We ran r²SCAN+U on CuCr2O7 (Cmcm) and found that its max. atomic moment is 0.66 μB, its magnetisation μ_0M is 0.00 T and its min(E_non-FM) − E_FM is -1 meV per magnetic atom.
We ran r²SCAN on Fe₂ThGeSi (No. 107) and found that its max. atomic moment is 2.46 μB, its magnetisation μ_0M is 0.00 T, its unsigned degree of spin polarisation at E_F is 0.0 % and its min(E_non-FM) − E_FM is -28.2 meV per magnetic atom.
When Al₂LuGdO₆ (No. 31) is calculated with r²SCAN (remark: the magnetic order is undecided), the max. atomic moment is 6.85 μB, the magnetisation μ_0M is 0.80 T and the min(E_non-FM) − E_FM is 0.0 meV per magnetic atom.
We ran r²SCAN on CeNi4Cu (P-6m2) (remark: the magnetic order is undecided) and found that its max. atomic moment is 0.39 μB, its magnetisation μ_0M is 0.02 T, its unsigned degree of spin polarisation at E_F is 52 % and its min(E_non-FM) − E_FM is 3 meV per magnetic atom.
We ran rev-vdW-DF2 on IrSr₂I₂ (No. 164) (remark: the magnetic order is undecided) and found that its max. atomic moment is 0.97 μB, its magnetisation μ_0M is 0.06 T, its unsigned degree of spin polarisation at E_F is 100 % and its min(E_non-FM) − E_FM is 0.5 meV per magnetic atom.
We ran r²SCAN on NaNi3O6 (C2/m) (remark: the magnetic order is undecided) and found that its max. atomic moment is 0.81 μB, its magnetisation μ_0M is 0.00 T and its min(E_non-FM) − E_FM is -1 meV per magnetic atom.
We ran r²SCAN on Ni₂Co₂ScLu (No. 44) and found that its max. atomic moment is 1.43 μB, its magnetisation μ_0M is 0.31 T, its unsigned degree of spin polarisation at E_F is 46 % and its min(E_non-FM) − E_FM is 10 meV per magnetic atom.
We ran r²SCAN+U on Mn7SiO12 (I41/acd) (remark: the magnetic order is undecided) and found that its max. atomic moment is 4.21 μB and its magnetisation μ_0M is 1.61 T.
When NaZrAsCl (P4/mmm) is calculated with r²SCAN+rVV10, the max. atomic moment is 0.29 μB, the magnetisation μ_0M is 0.00 T, the unsigned degree of spin polarisation at E_F is 0.0 % and the min(E_non-FM) − E_FM is -14 meV per magnetic atom.
We ran r²SCAN on Fe2AsS3 (Pm) and found that its max. atomic moment is 1.00 μB, its magnetisation μ_0M is 0.00 T, its unsigned degree of spin polarisation at E_F is 0.0 % and its min(E_non-FM) − E_FM is -6.2 meV per magnetic atom.
When NaNi2MnO6 (C2) is calculated with r²SCAN+U, the max. atomic moment is 2.60 μB, the magnetisation μ_0M is 0.00 T and the min(E_non-FM) − E_FM is -14.1 meV per magnetic atom.
We ran r²SCAN+rVV10 on AgNi₃Ge (No. 147) (remark: the magnetic order is undecided) and found that its max. atomic moment is 0.07 μB, its magnetisation μ_0M is 0.02 T, its unsigned degree of spin polarisation at E_F is 33 % and its min(E_non-FM) − E_FM is 0.0 meV per magnetic atom.
When NiCo₂Ta (No. 166) is calculated with r²SCAN (remark: the magnetic order is undecided), the max. atomic moment is 0.70 μB, the magnetisation μ_0M is 0.24 T, the unsigned degree of spin polarisation at E_F is 68 % and the min(E_non-FM) − E_FM is 1 meV per magnetic atom.
We ran r²SCAN on AlVCo₂ (No. 225) and found that its max. atomic moment is 1.12 μB, its magnetisation μ_0M is 0.50 T, its unsigned degree of spin polarisation at E_F is 100 % and its min(E_non-FM) − E_FM is 106 meV per magnetic atom. Experimentally, it has an ordered moment of 0.92 μB (for Co) and a saturation moment per atom of 0.4875 μB.
When Ni₄Ce₃Si₄ (No. 139) is calculated with r²SCAN, the max. atomic moment is 0.94 μB, the magnetisation μ_0M is 0.15 T and the unsigned degree of spin polarisation at E_F is 30 %.
When PbPt₂Y₂Gd₃ (No. 42) is calculated with r²SCAN, the max. atomic moment is 7.24 μB, the magnetisation μ_0M is 1.31 T, the unsigned degree of spin polarisation at E_F is 12 % and the min(E_non-FM) − E_FM is 10 meV per magnetic atom.
We ran r²SCAN on PuHfNi2 (Amm2) and found that its max. atomic moment is 4.47 μB, its magnetisation μ_0M is 0.00 T, its unsigned degree of spin polarisation at E_F is 0.0 % and its min(E_non-FM) − E_FM is -7 meV per magnetic atom.
We ran r²SCAN on Ni₂NdCa (No. 156) (remark: 4f moments left out) and found that its max. atomic moment is 0.41 μB, its magnetisation μ_0M is 0.00 T, its unsigned degree of spin polarisation at E_F is 0.0 % and its min(E_non-FM) − E_FM is -7 meV per magnetic atom.
When AlCdFe₃B₃ (No. 63) is calculated with r²SCAN, the max. atomic moment is 1.56 μB, the magnetisation μ_0M is 0.61 T, the unsigned degree of spin polarisation at E_F is 46 % and the min(E_non-FM) − E_FM is 5 meV per magnetic atom.
When La3Sc2Ge3 (P4/mmm) is calculated with r²SCAN (remark: the magnetic order is undecided), the max. atomic moment is 0.19 μB, the magnetisation μ_0M is 0.04 T, the unsigned degree of spin polarisation at E_F is 47 % and the min(E_non-FM) − E_FM is 1 meV per magnetic atom.
When CaCu5-type Cu₅Eu is calculated with r²SCAN, the max. atomic moment is 6.73 μB, the magnetisation μ_0M is 0.93 T, the unsigned degree of spin polarisation at E_F is 22 % and the min(E_non-FM) − E_FM is 16 meV per magnetic atom. In experiments on Cu5Eu (P6/mmm), the ordered moment is 7 μB (single crystal, for Eu, 2 K, saturation magnetisation) and the saturation moment per atom is 1.167 μB (single crystal, 2 K, saturation magnetisation).
We ran r²SCAN on LaCoNi4 (Cmmm) and found that its max. atomic moment is 1.92 μB, its magnetisation μ_0M is 0.44 T, its unsigned degree of spin polarisation at E_F is 58 % and its min(E_non-FM) − E_FM is 26 meV per magnetic atom.
We ran r²SCAN on rock-salt gadolinium mononitride and found that its max. atomic moment is 6.93 μB, its magnetisation μ_0M is 2.65 T, its unsigned degree of spin polarisation at E_F is 100 % and its min(E_non-FM) − E_FM is 10 meV per magnetic atom. Experimentally, GdN (Fm-3m) has a saturation moment per atom of 3.5 μB. Experimentally, GdN (Fm-3m) has an ordered moment of 7 μB (film, 79.4 nm, for Gd, SQUID saturation magnetisation).
We ran r²SCAN+rVV10 on ZrCuTe₂ (No. 156) and found that its max. atomic moment is 0.45 μB, its magnetisation μ_0M is 0.08 T, its unsigned degree of spin polarisation at E_F is 18 % and its min(E_non-FM) − E_FM is 3 meV per magnetic atom.